| compound | space group | system | measured | method | average volume per atom [Å3/atom] |
|---|---|---|---|---|---|
| Mg2Te3Zn | I-4m2, No. 119 | - | - | PBEsol | 32 |
| CaSr3Te4 | Pm-3m, No. 221 | - | - | PET-OMAD-S (machine-learned potential) | 35 |
| W3Ta2 | R-3m | - | - | PBEsol | 16 |
| BN (boron nitride) | P-6m2, No. 187 | - | BN (F-43m): volume 5.91 Å³/atom (diffraction) | rev-vdW-DF2 | 9 |
| AgSnY | P6_3mc, No. 186 | - | - | r2SCAN | 24 |
| HfCl2 (hafnium dichloride) | Fm-3m, No. 225 | - | - | PBEsol | 19 |
| rock-salt SnAs | Fm-3m | +2% uniaxial strain along [001] | - | PBE | 25 |
| W7Mo | P-4m2 | - | - | EAM (force field) | 17 |
| CuAu-ordered GaInP2 | P-4m2, No. 115 | (001) in-plane biaxial strain of -1% | - | rSCAN | 23 |
| L12 Ga3Sc | Pm-3m, No. 221 | - | volume 17.17 Å³/atom (diffraction) | PBEsol | 17 |
| zinc-blende aluminium phosphide | - | - | - | PBEsol | 20 |
| Pt (platinum) | - | uniaxial strain ε = -2.4% along [110] | unstrained Pt (Fm-3m): volume 15.08 Å³/atom (diffraction) | EAM (force field) | 15 |
| NaN3 | R-3m | - | - | r2SCAN | 14 |
| BP (boron phosphide) | P-6m2, No. 187 | - | BP (F-43m): volume 11.77 Å³/atom (diffraction) | LDA | 16 |
| TiP-type ZrAs | P63/mmc | +1.2% biaxial strain in the (0001) plane | unstrained ZrAs (P63/mmc): volume 20.16 Å³/atom (diffraction) | MACE-MPA-0 (machine-learned potential) | 21 |
| C15 TaV2 | Fd-3m | - | volume 15.29 Å³/atom (diffraction) | PW91 | 15 |
| GaAl2SbP2 | P3m1 | - | - | r2SCAN+rVV10 | 23 |
| AlCTi2 MAX phase | P6_3/mmc, No. 194 | (0001) in-plane biaxial strain of +1.5% | - | PBEsol | 14 |
| antifluorite magnesium stannide | Fm-3m, No. 225 | - | volume 25.80 Å³/atom (diffraction) | PET-OMAD-S (machine-learned potential) | 25 |
| NaYS2 | R-3m | - | volume 22.49 Å³/atom (302 K, diffraction) | PBEsol | 22 |
| SrGa2 (strontium digallide) | P6/mmm, No. 191 | - | - | PBEsol | 25 |
| AlAs (aluminum arsenide) | - | uniaxial strain ε = +3% along [001] | unstrained AlAs (F-43m): volume 22.67 Å³/atom (diffraction) | LDA | 23 |
| rock-salt scandium mononitride | Fm-3m, No. 225 | - | volume 11.46 Å³/atom (diffraction) | AM05 | 11 |
| half-Heusler NiSbSc | - | - | - | LDA | 18 |
| rhombohedral lanthanum aluminum oxide | R-3c, No. 167 | - | volume 11.05 Å³/atom (diffraction) | MACE-MPA-0 (machine-learned potential) | 11 |
| OTe3Zn4 | P-43m, No. 215 | - | - | PBE | 24 |
| GeSiC2 | P-4m2 | -2% biaxial strain in the (100) plane | - | PBE | 11 |
| rock-salt lithium chloride | - | - | volume 17.00 Å³/atom (diffraction) | PBEsol | 16 |
| B3 magnesium sulphide | - | - | MgS (Fm-3m): volume 17.61 Å³/atom (diffraction) | PBEsol | 23 |
| CsCl-type AuMg | - | - | volume 17.31 Å³/atom (diffraction) | PET-OMAD-S (machine-learned potential) | 17 |
| HfMoN2 | P-6m2 | - | - | PET-OMAD-S (machine-learned potential) | 11 |
| ScInN2 | R3m | +2.25% uniaxial strain along [11-20] | - | PET-OMat-S (machine-learned potential) | 15 |